Simulation summary

RPBE gives hexagonal BiIn₃Ni₈ (#187) a density of states within about 0.4 eV of the Fermi energy of 0.753 states/eV per atom.
PBE+D3(BJ) gives Mo3ReS8 (P-6m2) (+2% uniaxial strain along [11-20]) a density of states within about 0.4 eV of the Fermi energy of 0.263 states/eV per atom, an elastic strain energy of 3.445 meV/atom and a stress along the uniaxial loading direction (positive for tension) of 3.062 GPa.
HSEsol predicts that a sheet of TiSnF8 (+2% biaxial strain in its plane) has a calculated smallest direct gap of 6.015 eV.
DFT-PBE predicts that tetragonal Al₄CuRu (#123) (+0.75% biaxial strain in the (110) plane) has a cell volume per atom of 17.2 Å3/atom.
SevenNet-l3i5 (machine-learned potential) predicts that PbLaSn2O6 (R32) has a cell volume per atom of 14.6 Å3/atom.
MACE-MPA-0 (machine-learned potential) gives tetragonal ScGaO₃ (#140) (remark: without LO-TO splitting) an ω_max(Γ) of 894 cm⁻¹.
DFT-r2SCAN predicts that ScY2AlO6 (R3) has a me* of 2.05 m0.
DFT-PBEsol gives trigonal AlGaNP (#156) a bulk modulus K of 110 GPa.
DFT (LDA) gives tetragonal ordered Zr₀.₅Ti₀.₅Se₂ (#119) (+4.5% biaxial strain in the (001) plane) a unit cell dimension a of 5.375 Å, a length of lattice vector c of 9.977 Å, a density of 5.242 g/cm³, an average nearest-neighbor distance ⟨dNN⟩ of 2.537 Å, a shortest bond length from Zr to its first coordination sphere of 2.597 Å and a longest center-to-vertex distance in the Zr coordination polyhedron of 2.688 Å.
PET-MAD-S 1.6 (machine-learned potential) gives AlB2-type yttrium diboride (-3% uniaxial strain along [11-20]) (remark: without LO-TO splitting) an ω_max(Γ) of 652 cm⁻¹.
DFT-PBE gives tetragonal Sn₂Rb₂H₅Br (#123) a density of 3.603 g/cm³, an average nearest-neighbor distance ⟨dNN⟩ of 2.473 Å, a unit cell dimension a of 4.571 Å, a length of lattice vector c of 10.88 Å and an average Sn-site bond length (5 nearest neighbors) of 2.243 Å.
SevenNet-l3i5 (machine-learned potential) predicts that B2 ruthenium aluminide (#221) (+1.2% uniaxial strain along [001]) has a cell volume per atom of 13.6 Å3/atom. Experiment gives unstrained RuAl (Pm-3m) a volume of 13.39 Å³/atom (diffraction).
DFT-PBE predicts that orthorhombic Cr₂ZrHf₂Si₃ (#63) has a unit cell dimension a of 3.555 Å, a lattice parameter b of 10.90 Å and a length of lattice vector c of 13.23 Å.
DFT-PBEsol gives L11 PdPt (-3% biaxial strain in the (0001) plane) a cell volume per atom of 14.3 Å3/atom.
HSE06@PBE gives a 2D form of ordered WS₀.₅Se₁.₅ (+1% uniaxial strain in its plane, at right angles to a shortest lattice vector) a calculated smallest direct gap of 2.035 eV.
DFT-PBE gives hexagonal Co₂Nb (#181) (at 4.5 GPa) a unit cell dimension a of 4.533 Å, a length of lattice vector c of 6.422 Å, a density of 9.188 g/cm³, an average nearest-neighbor distance ⟨dNN⟩ of 2.508 Å and an average Co-site bond length (10 nearest neighbors) of 2.574 Å.